At the DFT-r2SCAN level, Ta3VO8 (Cmmm) shows a formation energy per atom of -2.93 eV per atom.

According to r2SCANh, CsLu4Ga3Sn2O15 (P3) has a formation energy per atom of -2.68 eV per atom.

According to DFT-r2SCAN, Li2EuHfF8 (I-4) has a formation energy per atom of -3.83 eV per atom.

According to r2SCAN+rVV10, ordered VI2.5Br0.5 (Pmmn) has a formation energy per atom of -0.76 eV per atom.

At the DFT-r2SCAN level, Co2Be11 (I-43m) shows a formation energy per atom of -0.14 eV per atom.

According to DFT-r2SCAN, Mn4GaS5 (I4/m) has a formation energy per atom of -0.93 eV per atom.

According to r2SCAN+rVV10, K3CuIn4Se8 (P21) has a formation energy per atom of -0.91 eV per atom.

At the DFT-PBEsol level, Ti4SiC3 (P63/mmc) shows a formation energy per atom of -0.92 eV per atom.

At the DFT-r2SCAN level, La6Co2Ga (Immm) shows a formation energy per atom of -0.17 eV per atom.

According to DFT-r2SCAN, Li3Mg2Pt3CdBi3 (I-4m2) has a formation energy per atom of -0.44 eV per atom.

According to r2SCAN+U, CdV4O9 (P4/n) has a formation energy per atom of -2.31 eV per atom.

At the DFT-r2SCAN level, FeBe4B (R3m) shows a formation energy per atom of -0.08 eV per atom.

At the DFT-r2SCAN level, Cu3Ge (I4/mmm) shows a formation energy per atom of 0.04 eV per atom.

At the DFT-r2SCAN level, CaPt2Al2 (I4/mmm) shows a formation energy per atom of -1.11 eV per atom.

At the DFT-r2SCAN level, Sr2AgHg2V3O12 (I41/acd) shows a formation energy per atom of -2.18 eV per atom.

At the DFT-r2SCAN level, PON (Ima2) shows a formation energy per atom of -1.25 eV per atom. Measurements on PON (alloy, I-42d) find a formation enthalpy of -371.7 kJ/mol (298 K, high-temperature solution calorimetry in sodium molybdate melt).

At the DFT-r2SCAN level, Cs6TlGaSb4 (P21/m) shows a formation energy per atom of -0.53 eV per atom.

According to DFT-HSE06, SrPa2O6 (P-3m1) has a formation energy per atom of -3.72 eV per atom.

According to DFT-r2SCAN, Zr2S (P63/mmc) has a formation energy per atom of -1.16 eV per atom.

According to DFT-HSE06, GaAl(BO3)2 (R-3) has a formation energy per atom of -2.53 eV per atom.

At the DFT-r2SCAN level, La4In3 (R-3) shows a formation energy per atom of -0.56 eV per atom.

At the DFT-r2SCAN level, Mn3CoB4 (Imm2) shows a formation energy per atom of -0.39 eV per atom.

According to DFT-r2SCAN, paracelsian (BaAl2Si2O8) has a formation energy per atom of -3.28 eV per atom. In experiments on BaAl2Si2O8 (phase not stated), the formation enthalpy is -4222.1 kJ/mol (298 K).

At the r2SCAN+D4 level, Bi4Sb2Te3 (P-3m1) shows a formation energy per atom of -0.12 eV per atom.

At the DFT-r2SCAN level, Al3B19N16 (P-3m1) shows a formation energy per atom of -1.12 eV per atom.

At the DFT-r2SCAN level, α-LiFeO2-type LiInO2 shows a formation energy per atom of -1.95 eV per atom.

According to vdW-DF3-opt2, NbTeS4 (Cmc21) has a formation energy per atom of -0.53 eV per atom.

At the HSE06+D3 level, NaSc(TeO3)2 (R3) shows a formation energy per atom of -1.85 eV per atom.

At the DFT-r2SCAN level, SrMg(TeO3)2 (Pnma) shows a formation energy per atom of -1.98 eV per atom.

According to HSEsol, Sc2S3 (Cmc21) has a formation energy per atom of -2.17 eV per atom. As measured, Sc2S3 (Fddd) has a formation enthalpy of -1171.5 kJ/mol (298 K).

According to rev-vdW-DF2, CaTa2N4 (R-3m) has a formation energy per atom of -1.12 eV per atom.

According to DFT-r2SCAN, LiMgGa (Pnma) has a formation energy per atom of -0.21 eV per atom.